DFT results

At the WC level, RhAg2RbF6 [R-3, no. 148] shows a formation energy from the elements of -1.64 eV atom⁻¹. At the DFT (r2SCAN) level, CuAu-ordered Ga0.5Al0.5N shows a theoretical direct gap E_g,dir of 3.360 eV. At the DFT (PBEsol) level, HgLuOS [Cmme, no. 67] shows a density of states N(E) averaged over approximately E_F ± 0.2 eV of 0.640 states/eV per atom. According to DFT (PBEsol), AlGa3In2Sb6 [P3m1, no. 156] (remark: without LO-TO splitting) has a highest optical phonon frequency at Γ of 311 cm-1. At the HISS level, Ge2AlTaO6 [Pmm2, no. 25] shows a theoretical direct gap E_g,dir of 3.984 eV and a directionally averaged hole effective mass (harmonic mean) of 0.640 m_0. According to rSCAN, Ti6Mn3TlIn2 [Cmmm] has a density of states N(E) averaged over approximately E_F ± 0.4 eV of 0.547 states/eV per atom. According to PET-OMat-S (machine-learned potential), GaZn3Ba [I4mm, no. 107] has an elastic modulus C44 of 21.18 GPa, a Poisson's ratio (Hill) of 0.312, a v_L (polycrystal) of 3.368 km s⁻¹, a speed of sound (shear waves, polycrystal) of 1.761 km s⁻¹ and a Debye temperature Θ_D from the average sound velocity of 207.0 K. According to r²SCAN-L, Sr2Ge3Al [P-6m2, no. 187] has a formation energy from the elements of -0.49 eV atom⁻¹. According to DFT (r2SCAN), WVNbTi [F-43m, no. 216] has a cell volume per atom of 15.9 Å³ per atom. According to PBEsol+D3(BJ), ordered Mg1.75Zn0.25Sn [P-43m, no. 215] (remark: without LO-TO splitting) has a highest optical phonon frequency at Γ of 289 cm-1. According to hybrid DFT (HSE06), IrRhAl4 [C2/m] has a density of states N(E) averaged over approximately E_F ± 0.2 eV of 0.146 states/eV per atom, a Voigt–Reuss–Hill shear modulus of 120.8 GPa, an isotropic Young's modulus in the Voigt–Reuss–Hill (VRH) scheme of 297.9 GPa, a Poisson's ratio (Hill) of 0.233, a v_L (polycrystal) of 6.577 km s⁻¹ and a speed of sound (shear waves, polycrystal) of 3.881 km s⁻¹. According to DFT (PBEsol), Li2NaTaS4 [P-42m] (+1.5% biaxial strain in the (001) plane) (remark: without LO-TO splitting) has a highest optical phonon frequency at Γ of 441 cm-1. At the DFT (PBEsol) level, CsBrF6 [R-3m, no. 166] (ε_biax = +2.25% in the (11-20) plane, all other strains zero) (remark: without LO-TO splitting) shows a highest optical phonon frequency at Γ of 552 cm-1. Experiment gives unstrained CsBrF6 (R-3) a highest zone-centre phonon of 562 cm⁻¹ (powder, Raman). At the PET-OMAD-S (machine-learned potential) level, Ti2HfSc3P6 [C2/m, no. 12] shows a cell volume per atom of 16.8 Å³ per atom. According to TPSS, NiMnTaTi [F-43m, no. 216] (with the lattice vectors of TiTaMnIr) has a density of states N(E) averaged over approximately E_F ± 0.2 eV of 1.177 states/eV per atom, an average Fermi velocity of 2.669 10⁵ m/s and a maximum local spin moment of 0.000 μ_B. According to DFT (r2SCAN), ZnPb4S3Se2 [R3m, no. 160] has a lowest zone-centre optic mode frequency (negative when imaginary) of -39.45 cm-1. At the DFT (r2SCAN) level, normal spinel SnZn2O4 [Fd-3m, no. 227] (with the lattice vectors of Zn2PbO4) shows a nearest-neighbor distance averaged over all atoms of 2.042 Å and an average distance from the Sn site to its 4 nearest neighbors of 2.001 Å. At the DFT (LDA) level, Ag5Ti3 [Amm2, no. 38] shows a density of states N(E) averaged over approximately E_F ± 0.4 eV of 1.099 states/eV per atom, a DOS spin polarization near E_F of 6.68 % and a maximum local spin moment of 0.898 μ_B. At the DD-r²SCANH level, IrNaS2 [P-3m1, no. 164] shows a theoretical direct gap E_g,dir of 2.219 eV. At the PBEsol+D3(BJ) level, SnBeSb2 [I-42d, no. 122] (remark: doubtful: the gap is so narrow that the bands may be crossed or inverted) shows a theoretical bandgap energy of 0.10 eV. At the PBEsol+D3(BJ) level, BaS3 [Aea2, no. 41] shows a theoretical bandgap energy of 0.96 eV. In experiments on BaS3 (P-421m), the band gap is 2.6 eV (film, 295 K, optical transmission). At the HSE06+BSE level, AlBN2 [P-4m2, no. 115] (under biaxial strain of -0.75% in the (110) plane) shows a refractive index at 589 nm including excitonic effects of 2.250. At the PET-OMAD-S (machine-learned potential) level, ordered In0.75Al0.25As [I-42m, no. 121] shows a bulk modulus B of 56 GPa. At the hybrid DFT (HSE06) level, rhombohedral TiBaO3 shows a theoretical direct gap E_g,dir of 4.334 eV. When TiBaO3 (P4mm) is measured, the smallest direct gap is 3.05 eV (298 K, optical absorption).